First-principles data

We ran PBEsol on HfTi3Si4 in Pmmm (+0.5% biaxial strain in the (010) plane) (remark: doubtful) and found that its energy relative to the unstrained cell is 0.581 meV/atom.
When ordered Mg₀.₅Zn₀.₅O in P3m1, No. 156 (at a pressure of 4 GPa) is calculated with PBE+D3(BJ), the theoretical smallest direct gap is 1.866 eV. In experiments on Mg0.5Zn0.5O (alloy, P63mc), the band gap is 4.5 eV (film).
When Bi2RuAlO6 in P4/mmm is calculated with MACE-MPA-0 (machine-learned potential), the formation energy is -1.51 eV per atom.
When ordered Ga₀.₅Al₀.₅N in P3m1, No. 156 ((0001) plane strained biaxially by +3%) is calculated with PBEsol, the lowest optical phonon at the zone centre (negative if imaginary) is 188.0 cm⁻¹.
When TiSiC₂ in P4̄m2, No. 115 is calculated with PBEsol, the density is 3.568 g/cm³, the mean distance to the nearest neighbour is 1.937 Å, the lattice constant a is 3.178 Å, the lattice constant c is 4.607 Å and the mean distance from the Ti site to its 4 nearest neighbours is 2.018 Å.
We ran PBE on WP in P6₃/mmc, No. 194 and found that its volume is 14.6 Å³ per atom. As measured, WP (Pnma) has a volume of 14.39 Å³/atom (diffraction).
When VPt₂Se₆ in C2/m, No. 12 ((001) plane strained biaxially by -1.5%) is calculated with PBE+rVV10L, the magnetic moment is 0.15 μB per atom.
We ran PBEsol on YAlO₃ in R3̄c, No. 167 and found that its theoretical smallest direct gap is 5.070 eV.
We ran PBE on CdZn3S2Se2 in P3m1 (-1.2% uniaxial strain along [1-100]) and found that its volume is 23.1 Å³ per atom.
When Os3Ga in Fm-3m is calculated with PET-OMat-S (machine-learned potential), the formation energy is 0.45 eV per atom.
When Ge₂CO₂ in I4̄m2, No. 119 ((001) plane strained biaxially by -1.6%) is calculated with PBE+D3(BJ), the lattice constant a is 3.081 Å, the lattice constant c is 12.70 Å, the density is 5.217 g/cm³, the mean distance to the nearest neighbour is 1.837 Å, the shortest distance from O to its first shell of neighbours is 1.813 Å and the longest distance from O to its first shell of neighbours is 1.813 Å.
We ran MACE-MPA-0 (machine-learned potential) on TaNbWC₃ in P3m1, No. 156 and found that its formation energy is -0.33 eV per atom.
We ran PBEsol on CsCl-type RuSc and found that its density is 7.615 g/cm³, its mean distance to the nearest neighbour is 2.745 Å, its lattice constant a is 3.170 Å and its mean distance from the Sc site to its 8 nearest neighbours is 2.745 Å. In experiments on it, the density is 7.4 g/cm³ (B2) and a = 3.203 Å (diffraction).
We ran PBE on TiSi in Cmmm, No. 65 ((010) plane strained biaxially by +1%) and found that its lowest optical phonon at the zone centre (negative if imaginary) is 125.6 cm⁻¹.
When In2Si2O7 in C2/m (-1.2% uniaxial strain along [100]) is calculated with PBEsol, the energy relative to the unstrained cell is 1.097 meV/atom and the uniaxial stress, positive in tension is -2.265 GPa.
When HgMnTe₂ in P4̄m2, No. 115 (+1.5% equibiaxial strain in (001), other strain components zero) is calculated with LDA, the magnetic moment is 0.00 μB per atom.
When orthorhombic LiMgN ((100) plane strained biaxially by -4.5%) is calculated with PET-MAD-S 1.6 (machine-learned potential), the volume is 9.6 Å³ per atom.
When TiSO5 in Pnma is calculated with PBE (remark: doubtful), the electron effective mass is 1.11 electron masses.
When BiCl in C2/m is calculated with r2SCAN+D4, the volume is 31.5 Å³ per atom.
We ran PBE on CsB2C6 in Amm2 (+0.8% uniaxial strain along [010]) and found that its lattice constant a is 6.102 Å, its lattice constant b is 5.141 Å, its lattice constant c is 9.026 Å, its density is 2.658 g/cm³, its mean distance to the nearest neighbour is 1.664 Å and its shortest distance from C to its first shell of neighbours is 1.420 Å.
We ran PBE+D3(BJ) on TiSnS₃Te in P3m1, No. 156 ((0001) plane strained biaxially by -0.5%) and found that its strain normal to the (0001) plane is 0.316 %.
We ran PBE+D4 on In₂AlAsSb₂ in Imm2, No. 44 ((100) plane strained biaxially by +1.2%) and found that its energy relative to the unstrained cell is 2.527 meV/atom and its mean in-plane stress, positive in tension is 1.115 GPa.
We ran PBEsol on fluorite-type CoSi₂ in Fm3̄m, No. 225 (at a pressure of 6 GPa) (remark: without LO-TO splitting) and found that its highest zone-center phonon is 364 cm⁻¹.
We ran r2SCAN on VBr₂ in P3̄m1, No. 164 (remark: not the ground state) and found that its magnetic moment is 1.00 μB per atom.
We ran PBEsol on VHf in Pm3̄m, No. 221 (remark: not the ground state) and found that its density of states within about 0.2 eV of the Fermi level is 1.621 states/eV per atom, its mean Fermi velocity is 3.287 10⁵ m/s, its spin polarisation near the Fermi level is -16.54 %, its shear modulus (Hill average) is 25.29 GPa, its Young's modulus (Hill average) is 70.23 GPa and its elastic constant C11 is 132.1 GPa.
When ordered Hg₀.₈Zn₀.₂Te in I4̄m2, No. 119 ((110) plane strained biaxially by +0.75%) is calculated with PBE, the volume is 35.6 Å³ per atom.
When AlB₂N₃ in Cmc2₁, No. 36 ((010) plane strained biaxially by -1.6%) is calculated with r2SCAN (remark: doubtful), the hole mass (harmonic mean over directions) is 1.130 m_e.
We ran LDA on ordered Hf₀.₅Zr₀.₅C in P4/mmm, No. 123 (uniaxially strained by -4.5% along [100]) and found that its lattice constant c is 4.639 Å, its density is 10.19 g/cm³, its mean distance to the nearest neighbour is 2.273 Å, its shortest distance from Hf to its first shell of neighbours is 2.273 Å, its longest distance from Hf to its first shell of neighbours is 2.320 Å and its mean transverse strain is 1.036 %.
We ran PBE on RuNiSi₄ in P4/mmm, No. 123 ((110) plane strained biaxially by +3%) and found that its lattice constant a is 3.870 Å, its lattice constant c is 5.846 Å, its density is 5.174 g/cm³, its mean distance to the nearest neighbour is 2.395 Å, its shortest distance from Si to its first shell of neighbours is 2.379 Å and its longest distance from Si to its first shell of neighbours is 3.077 Å.
When Sr₃Al₃Si₂TaO₁₄ in P321, No. 150 is calculated with PBE, the electron effective mass is 1.32 electron masses.
When BaInP in I4₁md, No. 109 is calculated with PBE0 (remark: doubtful: the step to a band edge, which was taken from another method's bands, may not hold here), the theoretical band gap is 0.82 eV.
When Mg₂AsI in R3m, No. 160 is calculated with LDA (remark: doubtful), the hole mass (harmonic mean over directions) is 0.275 m_e.